MnGa2 in P4/mmm by PBEsol → lowest Γ-point phonon frequency excluding acoustic modes (imaginary reported as negative) 131.2 cm⁻¹
ZnCd2S2Se in Imm2 by HSE06 → calculated electronic band gap 2.02 eV
antiperovskite Mn3HgN in Pm-3m by PBEsol (remark: not the ground state) → lowest Γ-point phonon frequency excluding acoustic modes (imaginary reported as negative) 145.0 cm⁻¹
Sb2S2Te in R-3m by rev-vdW-DF2 → C33 38.65 GPa, C44 27.20 GPa, polycrystalline Poisson's ratio ν (Hill average) 0.243
NbPd in Pmma by r²SCAN+SOC → E_form -0.27 eV atom⁻¹
Nb2Fe in P-3m1, fixed Nb2Ru cell by vdW-DF-cx+SOC → average DOS within approximately ±0.2 eV of the Fermi level 1.012 states/eV per atom, largest on-site spin moment 1.230 μ_B, max. abs. orbital moment on a single atom 0.042 μ_B
alpha-quartz germanium(IV) oxide, uniaxial [1-100] strain of +1.6% by rigid-ion Morse (force field) → elastic strain energy 0.584 meV per atom, uniaxial tensile stress (negative in compression) 0.737 GPa
Mg3Mn3Se4Te2 in P3m1 by AM05+U (remark: not the ground state) → magnetic moment 1.25 μ_B/atom
GaAl2B2P5 in Imm2 by PBEsol (remark: doubtful: the gap is so narrow that the bands may be inverted) → directional harmonic mean hole mass ⟨1/mh*⟩⁻¹ 0.328 m_e
Y4HfZrN6 in C2/m, -2.4% equibiaxial strain in (001) by HSEsol+SOC → average DOS within approximately ±0.4 eV of the Fermi level 0.153 states/eV per atom, elastic strain energy 23.14 meV per atom, ⟨σ∥⟩ (tension positive) -12.21 GPa
BaCO3 (barium carbonate) in R3m, -0.5% equibiaxial strain in (0001) by HSE06 → average volume per atom 15.2 A^3/atom; vs expt.: unstrained BaCO3 (Pnma): volume 15.19 Å³/atom (diffraction)
BaLaCoS4 in I4mm by mBEEF → calculated electronic band gap 0.00 eV
YNi4Ga in Cmmm by HSE06 → average DOS within approximately ±0.2 eV of the Fermi level 0.329 states/eV per atom
LaRhSi in P4/nmm by PBEsol+U → average DOS within approximately ±0.2 eV of the Fermi level 0.830 states/eV per atom
AgPdCuSn in I-4m2 by vdW-DF2 → E_form -0.02 eV atom⁻¹
SrMg2InZn in I4mm by PBEsol → E_form -0.23 eV atom⁻¹